Zn4Pd4Ti3 [C2/m, no. 12]
functional: r²SCAN
mean atomic volume: 15 Å^3/atom

fingerite (V6Cu11O26)
functional: r2SCAN+U
mean atomic volume: 11 Å^3/atom
experimental value: volume = 11.49 Å³/atom (diffraction)

Lu2BaTe4 [Pnma, no. 62]
functional: r²SCAN
mean atomic volume: 35 Å^3/atom
experimental value: volume = 33.78 Å³/atom (293 K, diffraction)

Sr2Si5N8 [Pmn21]
functional: r2SCAN+rVV10
mean atomic volume: 12 Å^3/atom

TiW [Pm-3m]
functional: r²SCAN
mean atomic volume: 16 Å^3/atom

Pr3Pd2PtAl3 [P-62m]
functional: r²SCAN
mean atomic volume: 21 Å^3/atom

Bi2Ge3O9 [P63/m]
functional: r2SCAN+rVV10
mean atomic volume: 15 Å^3/atom
experimental value: volume = 14.86 Å³/atom (diffraction)

Fe8Ga [I4/mmm]
functional: OFR2
mean atomic volume: 11 Å^3/atom

Rb2Sb3Te6 [C2/m, no. 12]
functional: r2SCAN+rVV10
mean atomic volume: 39 Å^3/atom

Rh2Mg4Th [P42/mnm, no. 136]
functional: r²SCAN
mean atomic volume: 20 Å^3/atom

Zn2Sr3P4 [C2/m, no. 12]
functional: r²SCAN
mean atomic volume: 23 Å^3/atom

GdLa2O3 [P-3m1, no. 164]
functional: r²SCAN
mean atomic volume: 16 Å^3/atom

GaBa4I3 [P2/c, no. 13]
functional: r2SCAN+rVV10
mean atomic volume: 44 Å^3/atom

Ca2BN2F [Pnma, no. 62]
functional: r²SCAN
mean atomic volume: 14 Å^3/atom
experimental value: volume = 13.91 Å³/atom (diffraction)

AuCrTe2 [R3m]
functional: r²SCAN
mean atomic volume: 26 Å^3/atom

TiTl2O3 [Pnma, no. 62]
functional: HSE06
mean atomic volume: 20 Å^3/atom